DFT results

## (100)-oriented Li$_{2}$BaAs$_{2}$ surface (I4/mmm), film 6.7 angstroms in thickness
DFT-HSE06 results
calculated smallest direct gap: 0.754 eV

## InGa$_{2}$PSb$_{2}$ (Cm)
DFT-HSE06 results
calculated smallest direct gap: 0.517 eV

## Cu2InAlTe4 (I-42m), (100) surface, 15.2 Å film
DFT-r2SCAN results
calculated smallest direct gap: 0.700 eV

## (010)-oriented CsHgFCl$_{2}$ surface (P2$_{1}$/m), film 6.7 angstroms in thickness
DFT-HSE06 results
remark: doubtful: the cells may differ in a second way, such as a distortion that only some of them made, so their differences needn't come from the stated change
calculated smallest direct gap: 4.478 eV

## ordered Cs$_{0.6}$Rb$_{0.4}$I, (100)-oriented film, approximately 8 Å thick, {211} in cubic notation, with sodium replacing the outermost cesium
DFT-HSE06 results
calculated smallest direct gap: 4.713 eV

## (010)-oriented Nb$_{2}$WRuO$_{8}$ surface (Cmmm), film 3.4 angstroms in thickness
DFT-HSE06 results
remark: doubtful
calculated smallest direct gap: 1.010 eV

## ZrSnSe$_{4}$ (P2$_{1}$/m), free-standing 2D crystal, thickness of 2 layers
HSE12s results
calculated smallest direct gap: 1.652 eV

## Ti$_{2}$GeO$_{6}$ (C2/c)
HSEsol results
calculated smallest direct gap: 5.505 eV

## (11$\bar{2}$0)-oriented AgInSeTe surface (R3m), film 4.4 angstroms in thickness
DFT-r2SCAN results
calculated smallest direct gap: 2.115 eV

## (10$\bar{1}$0)-oriented Rb$_{2}$NaP surface (P6$_{3}$/mmc), film 13.7 angstroms in thickness
DFT-HSE06 results
calculated smallest direct gap: 0.263 eV

## (010)-oriented ordered AlP$_{0.8}$Sb$_{0.2}$ surface (Cm), film 4.0 angstroms in thickness
HSE12s results
calculated smallest direct gap: 2.797 eV

## monoclinic GeO$_{2}$
DFT-HSE06 results
calculated smallest direct gap: 4.152 eV
measured: GeO2 (rutile, P42/mnm): band gap 4.68 eV

## (001)-oriented LaAuS$_{2}$ surface (Pmma), film 17.3 angstroms in thickness
r2SCAN+rVV10+SOC results
calculated smallest direct gap: 0.726 eV

## (11$\bar{2}$0)-oriented RbHS surface (R3m), film 12.9 angstroms in thickness
HSE12s results
calculated smallest direct gap: 3.915 eV

## MgBiS2Br, (100) film, about 13 Å thick (on the ordered crystal's own axes)
HISS results
calculated smallest direct gap: 2.324 eV

## K$_{2}$NaGaAs$_{2}$, (010)-oriented film, thickness ≈ 7 Å
HISS results
calculated smallest direct gap: 1.445 eV

## (001)-oriented PbF$_{3}$ surface (Fm$\bar{3}$m), film 9.0 angstroms in thickness
DFT-HSE06 results
calculated smallest direct gap: 4.670 eV

## (100)-oriented ordered CdS$_{0.4}$Se$_{0.6}$ surface (Imm2), film 4.2 angstroms in thickness
DFT-HSE06 results
calculated smallest direct gap: 2.907 eV

## Al$_{2}$Te$_{5}$ (C2/m), free-standing 2D crystal, 1-layer
vdW-DF3-opt1 results
calculated smallest direct gap: 1.379 eV

## CaH$_{2}$PbO$_{2}$Br$_{2}$ (Cm)
HLE16 results
calculated smallest direct gap: 4.432 eV

## (11$\bar{2}$0)-oriented wurtzite MgS surface (P6$_{3}$mc), film 6.0 angstroms in thickness
DFT-HSE06 results
calculated smallest direct gap: 4.284 eV

## SiBiTe$_{3}$ (P$\bar{3}$1m), free-standing 2D crystal, 1-layer
HSE06+D3 results
calculated smallest direct gap: 2.316 eV
hole mass (harmonic mean over directions): 0.766 m_e
measured: bulk SiBiTe3 (R-3): band gap 0.25 eV (infrared absorption edge)

## ferruccite (NaBF4) (Cmcm), (100) surface, 10.2 Å film
DFT-r2SCAN results
calculated smallest direct gap: 9.034 eV

## Ba$_{2}$CaUO$_{6}$ (P2$_{1}$/c)
DFT (LDA) results
calculated smallest direct gap: 2.276 eV

## (001)-oriented CsBH$_{4}$ surface (F$\bar{4}$3m), film 7.2 angstroms in thickness
GW (G₀W₀@r2SCAN) results
remark: doubtful
calculated smallest direct gap: 9.021 eV

## AgIBr2 (C2/m), (100) surface, 11.0 Å film
DFT-r2SCAN results
calculated smallest direct gap: 0.818 eV

## GeTe$_{2}$ (I$\bar{4}$2d)
DFT-HSE06 results
calculated smallest direct gap: 0.820 eV

## MgTeMoO6 (P21212), sheet, 2 layers
r2SCAN+rVV10 results
calculated smallest direct gap: 3.446 eV

## (001)-oriented PBr$_{5}$ surface (Pbcm), film 8.4 angstroms in thickness
HISS+SOC results
calculated smallest direct gap: 2.886 eV

## AuGaS2 (Cc), (010) surface, 16.8 Å film
HISS results
calculated smallest direct gap: 2.838 eV

## ScIn$_{2}$GaN$_{4}$ (C2/m)
HSEsol results
calculated smallest direct gap: 2.364 eV

## (010)-oriented Ca$_{3}$Cu$_{2}$O$_{5}$ surface (Immm), film 3.8 angstroms in thickness
WC results
remark: doubtful: the gap is so narrow that the bands may be crossed or inverted
calculated smallest direct gap: 0.273 eV